Q: What does MACE-MPA-0 (machine-learned potential) give for HfTiO4 (P21)?
A: The volume is 10.8 Å³ per atom.

Task: estimate the DFT (PBE) result for Cs<sub>2</sub>GaBSe<sub>6</sub> (No. 4).
Answer: volume 33.3 Å³ per atom

Task: estimate the DFT (PBEsol) result for SrCeO3 (P3m1).
Answer: volume 15.0 Å³ per atom

Task: estimate the MACE-MPA-0 (machine-learned potential) result for CoPd (No. 187).
Answer: volume 13.4 Å³ per atom

Q: What does PBE+D3(BJ) give for HfSn<sub>2</sub>S<sub>5</sub>Se (No. 8)?
A: The volume is 22.9 Å³ per atom.

Q: What does DFT (r2SCAN) give for AlInO<sub>3</sub> (No. 161)?
A: The volume is 10.2 Å³ per atom.

Task: estimate the SevenNet-l3i5 (machine-learned potential) result for RbK5Cl6 (C2/m).
Answer: volume 33.5 Å³ per atom

Q: What does DFT (PBEsol) give for MgCuF<sub>3</sub> (No. 221)?
A: The volume is 11.4 Å³ per atom.

Q: What does DFT (r2SCAN) give for SnGeSe2 (Cmc21)?
A: The volume is 26.1 Å³ per atom.

Q: What does DFT (r2SCAN) give for ordered Mg<sub>0.5</sub>Zn<sub>0.5</sub>O (No. 160)?
A: The volume is 11.8 Å³ per atom.

Task: estimate the DFT (r2SCAN) result for α-tin.
Answer: volume 35.4 Å³ per atom
Measurements on it find a volume of 34.19 Å³/atom (diffraction).

Q: What does DFT (PBEsol) give for Sc<sub>2</sub>AlN<sub>3</sub> (No. 71)?
A: The volume is 10.3 Å³ per atom.

Q: What does DFT (PBEsol) give for Cu<sub>6</sub>SbAsSe<sub>8</sub> (No. 38)?
A: The volume is 21.7 Å³ per atom.

Task: estimate the PET-OMAD-S (machine-learned potential) result for YSc3InN5 (Imm2).
Answer: volume 12.1 Å³ per atom

Q: What does DFT (PBEsol) give for Fe2P-type Pt2Ge (P-62m)?
A: The volume is 15.2 Å³ per atom.

Task: estimate the DFT (PBEsol) result for tin monosulfide (SnS) (No. 62).
Answer: volume 23.4 Å³ per atom
Measurements on it find a volume of 24.54 Å³/atom (diffraction).

Task: estimate the DFT (PBE) result for ordered InAs<sub>0.5</sub>P<sub>0.5</sub> (No. 8).
Answer: volume 27.8 Å³ per atom

Task: estimate the rigid-ion Morse (force field) result for ilmenite nickel titanate (No. 148).
Answer: volume 10.4 Å³ per atom
In experiments on it, the volume is 10.11 Å³/atom (diffraction).

Task: estimate the DFT (PBEsol) result for ordered Mg<sub>3</sub>As<sub>1.5</sub>P<sub>0.5</sub> (No. 166).
Answer: volume 22.9 Å³ per atom

Task: estimate the PET-MAD-S 1.6 (machine-learned potential) result for ordered Hf<sub>0.5</sub>Zr<sub>0.5</sub>O<sub>2</sub> (No. 11).
Answer: volume 11.2 Å³ per atom

Q: What does DFT (PBE) give for molybdenum disilicide (MoSi<sub>2</sub>) (No. 69)?
A: The volume is 13.6 Å³ per atom.
Experimentally, MoSi2 (I4/mmm) has a volume of 13.42 Å³/atom (diffraction).

Task: estimate the DFT (PBE) result for Hf<sub>4</sub>Sc<sub>2</sub>FeSb<sub>2</sub> (No. 38).
Answer: volume 21.1 Å³ per atom

Q: What does DFT (PBEsol) give for Al<sub>10</sub>As<sub>2</sub>Sb<sub>5</sub>P<sub>3</sub> (No. 6)?
A: The volume is 25.0 Å³ per atom.

Q: What does DFT-LDA give for In<sub>3</sub>Al<sub>3</sub>Sb<sub>5</sub>P (No. 8)?
A: The volume is 29.5 Å³ per atom.

Q: What does DFT (PBEsol) give for ScIn2Al3Mg3O12 (Cm)?
A: The volume is 11.1 Å³ per atom.

Q: What does DFT (PBE) give for SnGeSb<sub>2</sub>Te<sub>5</sub> (No. 8)?
A: The volume is 33.4 Å³ per atom.

Q: What does MACE-MPA-0 (machine-learned potential) give for ScGaAl<sub>2</sub>O<sub>6</sub> (No. 8)?
A: The volume is 11.0 Å³ per atom.

Task: estimate the DFT (r2SCAN) result for Ge<sub>2</sub>BiSb<sub>3</sub>Te<sub>8</sub> (No. 6).
Answer: volume 31.6 Å³ per atom

Q: What does DFT (PBE) give for AgCu2Sn (P21/m)?
A: The volume is 16.3 Å³ per atom.

Q: What does MACE-MPA-0+D3(BJ) (machine-learned potential) give for sodium orthoantimonate (Na<sub>3</sub>SbO<sub>4</sub>) (No. 13)?
A: The volume is 12.2 Å³ per atom.
In the lab, it shows a volume of 12.21 Å³/atom (diffraction).

Q: What does SevenNet-l3i5 (machine-learned potential) give for Na<sub>2</sub>TaNbO<sub>6</sub> (No. 146)?
A: The volume is 12.4 Å³ per atom.

Task: estimate the PBE+D3(BJ) result for InAl<sub>4</sub>GaN<sub>6</sub> (No. 8).
Answer: volume 11.4 Å³ per atom